Calculated properties

In the lab, unstrained HgO (Pnma) shows a band gap of 1.9 eV (powder).
Task: estimate the r2SCAN+D4 result for cinnabar-type mercury monoxide (uniaxially strained by -1% along [11-20]).
Answer: calculated bandgap energy 1.72 eV

Q: What does DFT-PBEsol give for PtNi5 in P-62m, #189?
A: The near-Fermi-level density of states (DOS, window half-width ≈ 0.2 eV) is 1.844 states/eV per atom, the spin polarization around the Fermi energy is -80.06 %, the largest local magnetic moment (spin contribution) is 0.683 Bohr magnetons, the magnetocrystalline anisotropy energy E_MCA (positive favors an easy axis) is -0.309 meV per atom, the magnetocrystalline anisotropy constant K (K > 0 for an easy axis) is -4.384 MJ/m³ and the atomic orbital magnetic moment (most magnetic element) is 0.023 Bohr magnetons.

Task: estimate the MACE-MPA-0+D3(BJ) (machine-learned potential) result for Hg3Zn2S5 in R3m.
Answer: lowest Γ-point phonon frequency excluding acoustic modes (imaginary reported as negative) 16.87 cm-1

Task: estimate the SevenNet-0+D3(BJ) (machine-learned potential) result for In2SnI6 in R3, #146.
Answer: bulk modulus B 15 GPa

Q: What does DFT-PBEsol give for KFeTa2O6 in Fm-3m, #225 (remark: not the ground state; doubtful)?
A: The near-Fermi-level density of states (DOS, window half-width ≈ 0.2 eV) is 0.852 states/eV per atom.

Q: What does DFT-PBEsol give for MgCd2ZnTe4 in P-42m, #111?
A: The hole conductivity effective mass (directional harmonic mean) is 0.222 m0, the Voigt–Reuss–Hill shear modulus is 15.33 GPa, the Hill-averaged Young's modulus is 41.01 GPa, the C11 is 55.51 GPa and the C12 is 35.91 GPa.

Task: estimate the DFT-r2SCAN result for orthorhombic dicadmium stannate.
Answer: Voigt–Reuss–Hill shear modulus 52.63 GPa, Hill-averaged Young's modulus 141.9 GPa, VRH Poisson's ratio 0.348, longitudinal sound velocity vl (polycrystalline) 5.475 km/s and transverse elastic wave velocity in the polycrystal 2.640 km/s

Task: estimate the DFT-HSE06 result for Cu4ZnCdSn2S8 in C2, #5 (under biaxial strain of -2% in the (001) plane).
Answer: calculated bandgap energy 1.40 eV

Task: estimate the DFT-PBEsol result for VAl4 in Im-3m (remark: doubtful).
Answer: near-Fermi-level density of states (DOS, window half-width ≈ 0.2 eV) 0.973 states/eV per atom

Task: estimate the MACE-MPA-0 (machine-learned potential) result for HfZrO2Se2 in Pmm2, #25 (pressurized to 6 GPa).
Answer: average volume per atom 19.1 A^3/atom

Task: estimate the MACE-MPA-0 (machine-learned potential) result for Hf4MoGa in P4/mcc, #124.
Answer: Voigt–Reuss–Hill shear modulus 36.83 GPa, Hill-averaged Young's modulus 101.4 GPa, C11 164.4 GPa, C12 122.2 GPa, C13 119.0 GPa and C33 182.8 GPa

Task: estimate the DD-PBE0 result for BeCu2I4 in I-42m.
Answer: calculated minimum direct energy gap 3.799 eV